DFT results

Task: estimate the mBJ result for Al4GaAs5 (R3m, rhombohedral) (uniaxial strain ε = +1.2% along [0001]).
Answer: calculated band-gap energy 2.06 eV

Task: estimate the PBEsol result for SnMgO2 (P4/mmm, tetragonal).
Answer: calculated band-gap energy 0.00 eV

Q: What does MACE-MPA-0 (machine-learned potential) give for PdSb (P63/mmc) (started as wurtzite)?
A: The volume per atom is 24.9 Å³/atom.

Q: What does r2SCAN give for TaN (P6_3/mmc, hexagonal) (-4.5% biaxial strain parallel to (0001), zero out-of-plane strain)?
A: The D(E) averaged from about 0.2 eV below to about 0.2 eV above EF is 0.177 states/eV per atom, the average electron speed at the Fermi level is 6.237 10⁵ m/s, the strain energy is 130.4 meV/atom and the average in-plane normal stress (+ tensile, − compressive) is -47.45 GPa.

Q: What does MACE-MPA-0 (machine-learned potential) give for Cu4LaLiGe4 (P4mm, tetragonal)?
A: The volume per atom is 17.8 Å³/atom.

Task: estimate the PBEsol result for ZrC (Fm-3m) (on the lattice of TaC).
Answer: D(E) averaged from about 0.2 eV below to about 0.2 eV above EF 0.134 states/eV per atom

Task: estimate the PBEsol result for VMnAsSb (P3m1, trigonal) (at 2 GPa).
Answer: magnetization M 0.84 Bohr magnetons per atom

Q: What does PBE give for bcc Pb?
A: The crystallographic density Dx is 10.79 g/cm3, the ⟨dNN⟩ is 3.460 angstrom, the unit cell dimension a is 3.995 angstrom and the shortest distance between lead and a neighbouring atom is 3.460 angstrom.
Experimentally, Pb (Fm-3m) has a density of 11.337 g/cm³ (289 K, specific gravity 60/60 F).

Q: What does PBE+D3(BJ) give for P (Cmce, orthorhombic) (at 0.5 GPa)?
A: The maximum distance from P to its first-shell neighbors is 2.251 angstrom and the volume change is -1.786 %.

Task: estimate the PBEsol result for Al10MoNb (P312, trigonal) (remark: doubtful).
Answer: D(E) averaged from about 0.4 eV below to about 0.4 eV above EF 0.326 states/eV per atom

Task: estimate the r2SCAN result for a 2D sheet of GeSnTe4.
Answer: electron work function 5.06 eV

Task: estimate the MACE-MPA-0 (machine-learned potential) result for V2CO (R-3m, rhombohedral) (-1% (0001) biaxial strain).
Answer: volume per atom 10.6 Å³/atom

Q: What does MACE-MPA-0+D3(BJ) (machine-learned potential) give for GaTlSeTe (P-6m2, hexagonal) (at 1 GPa)?
A: The volume per atom is 28.2 Å³/atom.

Q: What does PBEsol give for Pb3Sr (Pm-3m, cubic) (-3% biaxial strain parallel to (001), zero out-of-plane strain)?
A: The average in-plane normal stress (+ tensile, − compressive) is -3.285 GPa.

Task: estimate the LDA result for PbK2F6 (Fm-3m, cubic).
Answer: volume per atom 15.6 Å³/atom

Task: estimate the PBE result for HfO2 (P42/nmc) (remark: doubtful: it includes the strain energy of another functional's geometry).
Answer: total energy with respect to the P21/c structure 54.62 meV/atom

Task: estimate the PET-OMat-S (machine-learned potential) result for CuSbTe2 (R-3m).
Answer: lowest q = 0 optical phonon frequency ν_opt (minus sign if imaginary) 29.54 1/cm

Task: estimate the rev-vdW-DF2 result for SnGeO2 (P4/nmm, tetragonal) (-0.75% (001) biaxial strain).
Answer: (001) out-of-plane strain 0.457 %

Task: estimate the GFN1-xTB (tight binding) result for SnGe5Si2 (P3m1, trigonal) (uniaxial strain ε = -1% along [0001]).
Answer: volume per atom 24.4 Å³/atom

Q: What does AM05 give for CrMoN2 (P-3m1)?
A: The D(E) averaged from about 0.2 eV below to about 0.2 eV above EF is 0.645 states/eV per atom.

Q: What does PBE give for Al2PtCo2 (I4/mmm, tetragonal) (same cell size and shape as Co2CuAl2)?
A: The D(E) averaged from about 0.2 eV below to about 0.2 eV above EF is 0.959 states/eV per atom, the spin polarization P close to the Fermi level is -54.36 %, the maximum local spin moment is 1.154 Bohr magnetons, the direction-averaged Drude plasma frequency is 4.722 eV, the ωp (basal plane) is 4.842 eV and the c-axis Drude plasma frequency is 4.473 eV.

Task: estimate the PBE result for TaGaSr2O6 (I4/m, tetragonal) (+0.5% (001) biaxial strain).
Answer: unit cell dimension a 5.647 angstrom, c-axis lattice parameter 7.990 angstrom, crystallographic density Dx 6.802 g/cm3, ⟨dNN⟩ 2.130 angstrom, shortest bond length from O to its first coordination sphere 1.995 angstrom and maximum distance from O to its first-shell neighbors 2.023 angstrom
As measured, unstrained TaGaSr2O6 (I4/m) has a = 5.577 Å (X-ray powder diffraction).

Q: What does LAK give for PtNa2 (P6_3/mmc, hexagonal) (+1.5% (10-10) biaxial strain)?
A: The volume per atom is 22.0 Å³/atom.

Q: What does PBE give for AlCNi3 (Pm-3m, cubic) (-0.75% (001) biaxial strain)?
A: The D(E) averaged from about 0.2 eV below to about 0.2 eV above EF is 0.421 states/eV per atom, the strain energy is 1.765 meV/atom and the average in-plane normal stress (+ tensile, − compressive) is -3.274 GPa.